With TASK, we obtain for In7GaSe6S2 (Pm) a theoretical widest band gap in the vicinity of the Fermi level of 1.695 eV and a theoretical HOMO-LUMO gap of 1.695 eV.
With r2SCAN+SOC, we obtain for SrPd2Si2 (I4/mmm) (remark: doubtful: it includes the strain energy of another functional's geometry) a formation enthalpy of -0.76 eV per atom.
With G0W0+BSE, we obtain for ordered Rb0.5K0.5N3 (I422) an exciton binding energy (lowest direct state) of 3.111 eV, an energy of the first bright exciton of 6.529 eV and a BSE refractive index at 589 nm of 1.605.
With SevenNet-l3i5 (machine-learned potential), we obtain for a neutral Ti vacancy (next to 1 Al, 12 Fe and 3 Ti) in Ti3Fe8Al (R3m) (36-atom cell, from the pure elements) a defect formation enthalpy ΔHf of 3.20 eV.
Calculations on rocksalt strontium sulphide(110) surface (thickness t = 4.2 Å) with rVV10 yield an ionisation energy of 4.76 eV.
Calculations on a neutral lanthanum-site vacancy (site 1 of 2) in La3FeAl2O9 (P-3m1) (45-atom host supercell) with WC yield a total spin moment ms of the cell of 6 μB and a largest local spin magnetic moment μ_spin of 1.639 μB.
Calculations on a two-dimensional crystal of ordered GaTe0.25S0.75 (Cm) (2 layers thick) with r2SCAN+D3(BJ) (remark: doubtful) yield an EA of 3.51 eV.
Calculations on TiSi3C4 (P3m1) with MACE-MPA-0 (machine-learned potential) yield a formation enthalpy of -0.21 eV per atom.
With rSCAN, we obtain for MgTaVO6 (Cm) (remark: doubtful) an electron band mass of 2.48 m_0.
Calculations on Ti2NbSn (Ama2) with r2SCAN yield an a of 5.298 Å, a cell length b of 7.441 Å, a lattice constant c of 7.357 Å, a mass density of 7.039 g/cc, an average nearest-neighbor distance ⟨dNN⟩ of 2.679 Å and a minimum nearest-neighbour distance of 2.590 Å.
Calculations on a gallium-on-germanium substitution in Ba3NiGe2O8 (P-3m1) (1/4 substitution) with r2SCAN+rVV10 yield a total spin moment ms of the cell of 5 μB and a largest local spin magnetic moment μ_spin of 1.997 μB.
With rMS-RPBEl, we obtain for K substituting for Sr (12-fold site) in Sr3In11 (C2/m) (1 in 6) an electronic density of states near the Fermi level (within about 0.4 eV) of 0.378 states/eV per atom.
Calculations on the (11-20) surface of Cr2AlC (R-3m) (5.6 Å film) with r2SCAN yield an average nearest-neighbor distance ⟨dNN⟩ of 2.108 Å, a film thickness measured between the outermost atomic centers of 4.325 Å and a minimum nearest-neighbour distance of 1.920 Å.
With WC, we obtain for Cs2KRbHg2Te2 (P4_222) (remark: doubtful: it includes the strain energy of another functional's geometry) a formation enthalpy of -0.71 eV per atom.
Calculations on a gallium-on-tellurium substitution in a sheet of TeSe2 (1/16 substitution) with HSE06 yield an electron work function of 6.02 eV.
With HSE06, we obtain for ZnAlNO(100) surface (Pca2_1) (thickness t = 8.2 Å) an ionisation energy of 6.22 eV.
Calculations on an arsenic-on-germanium substitution (site 6 of 8) in SnGe2 (Cm) (1/24 substitution) with r2SCAN yield an electronic density of states near the Fermi level (within about 0.4 eV) of 0.158 states/eV per atom.
Calculations on RhNiAl2(110) surface (Fm-3m) (thickness t = 16.6 Å) with r2SCAN yield an electronic density of states near the Fermi level (within about 0.2 eV) of 0.525 states/eV per atom.
Experimentally, Cu2ZnSnS4 (I-4) has a volume of 20.02 Å³/atom (293 K, diffraction). Calculations on copper zinc tin sulfide (Cu2ZnSnS4) (C2) with r2SCAN yield a volume of 19.8 Å3/atom.
With HSE06, we obtain for neutral antisite tin on the silver sublattice (site 1 of 2) in Ag2CuSnS4 (I-4) (32-atom host supercell) an electronic density of states near the Fermi level (within about 0.4 eV) of 0.289 states/eV per atom.
Calculations on the (101) surface of Sr2Cu (I4/mcm) (10.3 Å film) with r2SCAN+SOC (remark: doubtful: it includes the strain energy of another functional's geometry) yield a surface energy σ of 0.39 J/m².
With PBEsol, we obtain for the (100) surface of CaMnFeSi2 (I-4m2) (5.8 Å film) an electronic density of states near the Fermi level (within about 0.2 eV) of 0.591 states/eV per atom, a spin polarization around the Fermi energy of -25.78 % and a largest local spin magnetic moment μ_spin of 2.688 μB.
Calculations on SrCaLa2Ag2Te6 (Pm) with PBEsol yield an electron band mass of 0.37 m_0.
Calculations on Pd3NiGa4 (R3) with HSE06 yield a formation enthalpy of -0.72 eV per atom.
Calculations on LaRhSn2(100) surface (Cmcm) (thickness t = 9.0 Å) with HSE06 (remark: doubtful: it includes the strain energy of another functional's geometry) yield a surface energy σ of 1.14 J/m².
Calculations on GdOs2Si2 (I4/mmm) with r2SCAN yield a magnetic moment per atom of 1.44 μB per atom.
Calculations on the (001) surface of La3PAs2 (Immm) (12.9 Å film) with HSE06 (remark: doubtful: this k-mesh is coarse for a metal) yield an EA of 3.47 eV.
With r2SCAN+SOC, we obtain for a neutral hafnium-site vacancy (next to 6 Hf, 3 Nb and 3 Ti) in Hf2Ti3Nb3C4 (P3m1) (48-atom host supercell) an electronic density of states near the Fermi level (within about 0.4 eV) of 0.588 states/eV per atom.
Calculations on WSi(100) surface (P4/nmm) (thickness t = 11.0 Å) with r2SCAN yield an electron work function of 4.35 eV.
With SOGGA, we obtain for a (110) film of PdAu8 (about 12 Å thick ({100} on the underlying cubic axes), with Pt for the outermost Au) an electron work function of 5.81 eV.
Calculations on Ag2Si4BiAs5 (P1) with PET-OMAD-S (machine-learned potential) yield a bulk modulus of 61 GPa.
With HSE06+D3, we obtain for a sheet of KSnFI2 (P21/m) (1 layer) an average nearest-neighbor distance ⟨dNN⟩ of 2.656 Å, a distance between the outermost atomic planes of 6.536 Å, an a of 4.487 Å and a cell length b of 8.352 Å.